We ran BLYP on Zn5MgS4Se2 in P3m1 (under 3 GPa) and found that its hole mass (harmonic mean over directions) is 0.426 m_e.
We ran mBEEF on Hf3GeO in Cmcm (uniaxial strain ε = -1.2% along [100]) (remark: doubtful: the k-mesh, or the interpolation on it, may be too coarse) and found that its density of states within about 0.2 eV of the Fermi level is 0.282 states/eV per atom.
When C6H18BGaO in P21/c (at 2 GPa) is calculated with TM, the theoretical band gap is 5.8 eV.
When CoTiGe in P-62m is calculated with r2SCAN meta-GGA (remark: doubtful: it relaxed to a cell whose proportions differ from the given one's by over 8%), the formation energy is -0.6 eV/atom.
Measurements on unstrained ZnO (wurtzite, P63mc) find a hole mass of 0.59 m_e (single value). When ZnO in P3m1 (-2.4% uniaxial strain along [11-20]) is calculated with r2SCAN meta-GGA, the hole mass (harmonic mean over directions) is 0.569 m_e, the median energy of the optical transitions is 8.011 eV, the energy relative to the unstrained cell is 2.486 meV/atom and the uniaxial stress, positive in tension is -2.852 GPa.
Experiment gives Sn3Ca (Pm-3m) a volume of 26.49 Å³/atom (diffraction). We ran GGA-PBEsol on Sn3Ca in Pm-3m and found that its volume is 26 Å³/atom.
When BiTiBaNaO6 in F-43m (+1% equibiaxial strain in (001)) is calculated with r2SCAN meta-GGA (remark: doubtful), the hole mass (harmonic mean over directions) is 1.349 m_e.
We ran AM05 on rock-salt ThN in Fm-3m and found that its density of states within about 0.2 eV of the Fermi level is 0.488 states/eV per atom and its mean Fermi velocity is 7.092 10⁵ m/s.